DFT results

With DFT (PBE), we obtain for MoSiC2 (P63mc) a volume of 11.7 Å³/atom.
Calculations on ZnCdGa4O8 (zinc cadmium gallium oxide) (F-43m) (at 2.5 GPa) with GFN1-xTB (tight binding) yield a volume of 11.6 Å³/atom.
Experimentally, WSi2 (I4/mmm) has a volume of 13.48 Å³/atom (diffraction). With DFT-LDA, we obtain for WSi2 (tungsten disilicide) (P6/mmm) a volume of 13.5 Å³/atom.
Calculations on a sheet of MnPS3 with DFT-LDA yield a largest spin moment on one atom of 1.793 μB.
Measurements on In2O3 (Pbcn) find a = 7.929, b = 5.482, c = 5.59 Å (powder, on the paper's own axes). Measurements on In2O3 (phase not stated) find a density of 7.179 g/cm³ (cubic). With DFT (PBE), we obtain for In2O3 (indium(III) oxide) (Pbcn) a density of 7.178 g/cm³, a mean distance to the nearest neighbour of 2.170 Å, a lattice constant a of 8.085 Å, a lattice constant b of 5.591 Å, a lattice constant c of 5.683 Å and a shortest distance from In to another atom of 2.163 Å.
With r2SCAN meta-GGA, we obtain for intermetallic MoCo2Al (Fm-3m) (uniaxially strained by +3% along [001]) a density of states within about 0.2 eV of the Fermi level of 0.539 states/eV per atom, a mean Fermi velocity of 3.219 10⁵ m/s, a spin polarisation near the Fermi level of 91.77 % and a largest spin moment on one atom of 1.318 μB.
Calculations on ordered AlP0.5As0.5 (R3m) with PBE+D4 yield an elastic constant C13 of 40.73 GPa, an elastic constant C33 of 159.2 GPa and an elastic constant C44 of 39.52 GPa.
Experimentally, TiO2 (P42/mnm) has a volume of 10.38 Å³/atom (diffraction). With DFT (PBEsol), we obtain for titanium dioxide(B) (C2/m) a volume of 11.8 Å³/atom.
With DFT (PBEsol), we obtain for GeSiCSn (R3m) (+3% [1-100]/[11-20] shear strain) a density of states within about 0.2 eV of the Fermi level of 0.057 states/eV per atom, an energy relative to the unstrained cell of 3.508 meV/atom and a shear stress of 2.005 GPa.
Calculations on Zr5HfCN5 (P3m1) (-1.5% uniaxial strain along [1-100]) with DFT (PBEsol) yield a lattice constant a of 3.198 Å, a lattice constant c of 15.86 Å, a density of 8.396 g/cm³, a mean distance to the nearest neighbour of 2.261 Å, a shortest distance from Hf to its first shell of neighbours of 2.246 Å and a longest distance from Hf to its first shell of neighbours of 2.289 Å.
Experiment gives Ga0.8Al0.2As (alloy, F-43m) a band gap of 1.7 eV (film, host layers of quantum well solar cell). With GLLB-SC, we obtain for ordered Ga0.8Al0.2As (Cm) (uniaxially strained by +2% along [010]) a computed band gap of 0.77 eV.
Calculations on LuYAl2O6 (lutetium yttrium aluminum oxide) (P4/mmm) with DFT (PBEsol) yield a lattice constant a of 3.667 Å, a lattice constant c of 7.333 Å, a density of 6.970 g/cm³ and a mean distance to the nearest neighbour of 1.983 Å.
Experimentally, unstrained AgBiO3 (R-3) has a volume of 14.81 Å³/atom (diffraction). With PET-OMAD-S (machine-learned potential), we obtain for ilmenite-type silver bismuthate ((0001) biaxial strain, ε = -2.4%) a volume of 14.3 Å³/atom.
Calculations on SnSiGe2 (P3m1) (+1.5% biaxial strain in the (0001) plane) with GFN1-xTB (tight binding) yield an energy relative to the unstrained cell of 3.673 meV/atom and a mean in-plane stress, positive in tension of 1.615 GPa.
Calculations on intermetallic Ir11Ni (P-6m2) (at 6 GPa) with DFT (PBE) (remark: without LO-TO splitting) yield a top optical phonon of 258 cm-1.
With DFT-LDA, we obtain for Pb2TiCrO6 (lead titanium chromium oxide) (P4/mmm) (remark: doubtful: it includes the strain energy of another functional's geometry) an energy of formation of -2.24 eV/atom.
With DFT (PBEsol), we obtain for Ga3PSb2 (P3m1) an energy of formation of -0.15 eV/atom.
Calculations on Mg2LaTaO6 (magnesium lanthanum tantalum oxide) (R-3) ((0001) plane strained biaxially by +2%, remaining dimensions unchanged) with DFT (PBEsol) yield a computed band gap of 4.05 eV.
With PET-OMat-S (machine-learned potential), we obtain for CdZrO2Se (P4/mmm) (remark: without LO-TO splitting) a top optical phonon of 479 cm-1.
When Si0.5Ge0.5 (alloy, amorphous) is measured, the optical gap is 1.43 eV (film, hydrogenated a-Si,Ge:H, about 50 at.% Ge, magnetron sputtered, Tauc plot). With PBE0, we obtain for ordered Si0.5Ge0.5 (P3m1) (uniaxially strained by +2.4% along [11-20]) a computed band gap of 1.37 eV.
Experimentally, Mg0.5Zn0.5O (alloy, P63mc) has a band gap of 4.5 eV (film). Calculations on ordered Mg0.5Zn0.5O (P3m1) ((0001) biaxial strain, ε = +3%) with r2SCAN meta-GGA yield a computed smallest direct gap of 2.308 eV.
With DFT (PBEsol), we obtain for TaMnPb2Si2 (tantalum manganese lead silicide) (C2/m) a density of states within about 0.2 eV of the Fermi level of 0.596 states/eV per atom, a spin polarisation near the Fermi level of -25.66 % and a largest spin moment on one atom of 3.417 μB.
With vdW-DF2, we obtain for intermetallic MnFePt3Ni3 (P-4m2) a net moment of 1.26 μB/atom.
Calculations on SiSbAsO7 (P63) (at 10 GPa) with SevenNet-l3i5 (machine-learned potential) yield a volume of 12.6 Å³/atom.